Computed values

Calculations on Ca2In2Te3 (space group R-3m) with r2SCAN yield a formation enthalpy of -1.20 eV atom⁻¹. With HSE06, we obtain for lithium borohydride (space group P63) a calculated band gap of 7.63 eV. With r2SCAN, we obtain for LuNi4B (space group P6/mmm) a crystal density of 9.85 g/cm3, an energy relative to the most stable decomposition products of -21 meV atom⁻¹, an atomisation energy per atom of 5.34 eV atom⁻¹ and a Fermi-level density of states of 0.38 per eV per atom. With r2SCAN, we obtain for Ta3Co2Si2P (space group Cmcm) an atomic volume of 13.4 Å3/atom. Calculations on berlinite (aluminum phosphate) (space group P3121) with HSE06 yield a calculated band gap of 7.72 eV. Experimentally, AlPO4 (phase not stated) has an optical gap of 8.1 eV. Calculations on Hg3Ni2Te2Cl6 (space group P-3m1) with PBE yield a crystal density of 5.29 g/cm3, an energy relative to the most stable decomposition products of 2 meV atom⁻¹ and an atomisation energy per atom of 2.35 eV atom⁻¹. With r2SCAN+U, we obtain for Ba4YMn3O12 (space group R-3m) a crystal density of 5.95 g/cm3, an energy relative to the most stable decomposition products of 12 meV atom⁻¹ and a Fermi-level density of states of 0.54 per eV per atom. Calculations on Nb2Te2I3Cl3 (space group P-1) with r2SCAN+D4 yield an atomic volume of 33.0 Å3/atom. Calculations on BaPd5H6 (space group P3m1) with r2SCAN yield a magnetic moment of 0.00 μB per atom. With HSE06, we obtain for RbCaSb (space group P4/nmm) a calculated band gap of 2.13 eV. Calculations on molybdenum diphosphide (space group C2/m) with PBE yield a crystal density of 5.94 g/cm3, an energy relative to the most stable decomposition products of 25 meV atom⁻¹, an atomisation energy per atom of 4.95 eV atom⁻¹ and a Fermi-level density of states of 0.23 per eV per atom. Calculations on CdTi2Cl6 (space group C2) with r2SCAN+U+rVV10 yield an atomic volume of 23.8 Å3/atom. Calculations on Cu3GaTiSe4 (space group P-43m) with HSE06 yield a calculated minimum direct energy gap of 2.02 eV. With r2SCAN, we obtain for UCoNi (space group Imma) a crystal density of 14.20 g/cm3 and a Fermi-level density of states of 0.98 per eV per atom. Calculations on lithium tungstate-IV (space group C2/c) with r2SCAN+rVV10 yield a crystal density of 6.29 g/cm3, an energy relative to the most stable decomposition products of 18 meV atom⁻¹ and an atomisation energy per atom of 5.72 eV atom⁻¹. Calculations on Li13Co6RuO20 (space group P1) (pH: 7) with a Pourbaix diagram (r2SCAN+U, with tabulated energies of ions and oxides) yield a thermodynamic driving force for aqueous decomposition at pH 7 and a potential of 1.23 V of 0.28 eV atom⁻¹, an atomic fraction lost to dissolution or gas evolution at pH 7 and 1.23 V (excluding O and H) of 65 % and a Pilling–Bedworth ratio for the O-containing solids formed at pH 7 and 1.23 V of 0.7. With r2SCAN, we obtain for Cr2SiO6 (space group P42/mnm) a maximum atomic magnetic moment μ_max of 1.82 μB, a net magnetization of 0.58 T, an absolute DOS spin polarization at E_F of 100 % and a ferromagnetic stabilization energy relative to the lowest competing magnetic order of 7 meV per magnetic atom. With HSE06, we obtain for SrGeOsO5 (space group C2/c) an E_g^HSE06 of 2.10 eV. With r2SCAN+rVV10, we obtain for tin monoxide (space group Cmce) an atomic volume of 17.7 Å3/atom. Measurements on SnO (P4/nmm) find a volume of 17.48 Å³/atom (diffraction). Calculations on Lu3O3(BO3) (space group C2/m) with r2SCAN yield an ion-clamped dielectric constant (r²SCAN) of 3.69. Calculations on Li2PbO2 (space group P21/m) with r2SCAN yield an atomic volume of 13.8 Å3/atom. With r2SCAN, we obtain for SrV2H6 (space group Fd-3m) a formation enthalpy of -0.42 eV atom⁻¹. With r2SCAN, we obtain for U4PuN5 (space group Cm) a crystal density of 14.20 g/cm3, an energy relative to the most stable decomposition products of 27 meV atom⁻¹, an atomisation energy per atom of 6.41 eV atom⁻¹ and a Fermi-level density of states of 0.73 per eV per atom. Calculations on RbMoO3 (space group Fd-3m) (without spin polarization) with r2SCAN yield a formation enthalpy of -2.02 eV atom⁻¹. Calculations on Mn7VO12 (space group C2/c) with r2SCAN+U (remark: the magnetic order is undecided) yield a magnetic moment of 1.50 μB per atom. Calculations on PbB2O4 (space group C222) with PBE yield a crystal density of 6.84 g/cm3, an energy relative to the most stable decomposition products of 291 meV atom⁻¹ and an atomisation energy per atom of 5.79 eV atom⁻¹. Measurements on PbB2O4 (phase not stated) find a density of 5.598 g/cm³. With r2SCAN, we obtain for Y2UOs2 (space group P4/mbm) a magnetic moment of 0.00 μB per atom. Calculations on double perovskite Pr2MgIrO6 with r2SCAN yield a crystal density of 8.02 g/cm3 and an energy relative to the most stable decomposition products of -15 meV atom⁻¹. Calculations on NdIrSb (space group P63mc) with r2SCAN yield an atomic volume of 22.7 Å3/atom. Calculations on Gd2YbSnC (space group P4/mmm) with r2SCAN yield a formation enthalpy of -0.68 eV atom⁻¹. With r2SCAN, we obtain for GdScBe2Si2 (space group P-3m1) a bulk modulus of 99 GPa. Calculations on FeCoP3Se (space group P-1) with HSE06 yield a calculated minimum direct energy gap of 1.03 eV.